TaVAl6 [Amm2] by BEEF-vdW -> electronic density of states near the Fermi level (within about 0.4 eV) 0.235 states/eV per atom
NaCP [Cm], under an applied pressure of 0.5 GPa by optPBE-vdW -> mean atomic volume 22.0 Å³ per atom
CaYCo2Al [Imm2] by PBEsol (remark: without LO-TO splitting) -> maximum zone-center phonon frequency (no LO-TO splitting) 305 cm⁻¹
Hf2Zr2Al3 [P6/mmm], +2% biaxial strain in the (0001) plane, other dimensions held by LDA -> electronic density of states near the Fermi level (within about 0.2 eV) 0.531 states/eV per atom
WPtGe [Pnma] by HSE12s+SOC -> electronic density of states near the Fermi level (within about 0.4 eV) 0.411 states/eV per atom
C2N2S2Se [Pnma] by r2SCAN+D3(BJ) -> mean atomic volume 19.2 Å³ per atom; vs lab value: volume 20.37 Å³/atom (diffraction)
Cd2Ga2Sn3 [P-1] by vdW-DF-C09 -> electronic density of states near the Fermi level (within about 0.2 eV) 0.385 states/eV per atom
Hf2SSe3 [P3m1], -3% biaxial strain in the (0001) plane, other dimensions held by r2SCAN -> calculated smallest valence-to-conduction band gap at the same k-point 1.454 eV; vs lab value: unstrained Hf2SSe3 (alloy, P-3m1): band gap 1.35 eV (300 K, optical absorption edge)
Cu2RhBr6 [R-3], in the Cu2RhCl6 lattice by rVV10 -> C13 45.56 GPa, C33 74.40 GPa, C44 9.16 GPa, highest spin moment of any atom 0.255 μB, ν (Hill average) 0.395
NaLi2CrO4 [I-42m] by PBEsol -> net magnetization 0.12 μ_B/atom
Ag8Ga [I4/mmm] by PET-OMat-S (machine-learned potential) -> ΔEf -0.02 eV/atom
ordered Ge0.5Si0.5O2 [P-42_1m], -1.6% (100) biaxial strain by HSE06@PBE -> calculated smallest valence-to-conduction band gap at the same k-point 5.316 eV
BaPbSn2O6 [Pmm2] by TPSS -> electron effective mass m* 0.24 m_e
Ca3GeO5 [P-43m] by LDA -> calculated smallest valence-to-conduction band gap at the same k-point 2.709 eV
PtAuSb2 [P-3m1] by PET-OMat-S (machine-learned potential) (remark: without LO-TO splitting) -> maximum zone-center phonon frequency (no LO-TO splitting) 155 cm⁻¹
HfTi2Ta2N5 [R-3m], in the HfTi2Mo2N5 lattice by BEEF-vdW (remark: doubtful) -> electronic density of states near the Fermi level (within about 0.2 eV) 0.380 states/eV per atom
C6H10O6 [C2], under an applied pressure of 2 GPa by HSE06+D3 -> electron effective mass m* 6.68 m_e
Na3AsS4 [I-42m] by TASK -> directionally averaged hole effective mass (harmonic mean) 2.426 m_e
Ti3MoPb2 [Cmmm] by SevenNet-l3i5 (machine-learned potential) -> ΔEf -0.04 eV/atom
CaSn2Bi2 [R-3m] by PET-OMAD-S (machine-learned potential) -> G_VRH 19.83 GPa, Hill-averaged Young's modulus 50.54 GPa, C11 71.26 GPa, C12 25.46 GPa, C13 27.61 GPa, C33 42.20 GPa
Co6SiSb [P4/mmm], under uniaxial strain of -2.25% in the [001] direction by PBEsol (remark: doubtful) -> applied uniaxial stress (σ > 0 for tension) -3.432 GPa
Pd7PbP2 [I4/mmm], +2.4% biaxial (001) strain at constant perpendicular cell length by r2SCAN -> mean nearest-neighbor separation 2.541 Å, shortest Pb–neighbor distance in the first coordination shell 2.896 Å, distance from lead to the furthest atom in its first coordination sphere 2.994 Å
WCr4Al [F-43m] by PET-OMat-S (machine-learned potential) -> bulk modulus 239 GPa
MnGeO2 [Cmc2_1], +2% biaxial (010) strain at constant perpendicular cell length by r2SCAN+rVV10 -> mean nearest-neighbor separation 1.937 Å, shortest Ge–neighbor distance in the first coordination shell 1.907 Å, distance from germanium to the furthest atom in its first coordination sphere 1.917 Å
Zn2SnPbW2O12 [P-3] by PET-MAD-S 1.6 (machine-learned potential) (remark: without LO-TO splitting) -> maximum zone-center phonon frequency (no LO-TO splitting) 836 cm⁻¹
Na2Sc2As2O [I4/mmm] by v2-sregTM -> electronic density of states near the Fermi level (within about 0.2 eV) 0.084 states/eV per atom
C10H6Ga2F4N4 [C2/m], [001] axis strained by +3%, remaining dimensions unchanged by r2SCAN+rVV10 (remark: doubtful) -> electron effective mass m* 3.60 m_e
VCrC [P-31m], in the VCrN lattice by HSE06 -> calculated energy band gap 0.00 eV
RbCdCl2Br [P4/mmm] by PET-OMAD-S+D3(BJ) (machine-learned potential) -> C44 9.51 GPa, ν (Hill average) 0.316, polycrystalline P-wave velocity 3.676 km/s, transverse elastic wave velocity in the polycrystal 1.908 km/s, Debye temperature from elastic constants 208.7 K
Ga2Al4Sb3As3 [P3m1] by HSE06 (remark: doubtful: it includes the strain energy of another functional's geometry) -> ΔEf -0.39 eV/atom
Ba2Si3O8 [P21] by PBEsol -> mean atomic volume 15.5 Å³ per atom; vs lab value: volume 15.67 Å³/atom (diffraction)
Ta2TiBi [Cmcm], in the Hf2TiBi lattice by r2SCAN -> electronic density of states near the Fermi level (within about 0.2 eV) 0.738 states/eV per atom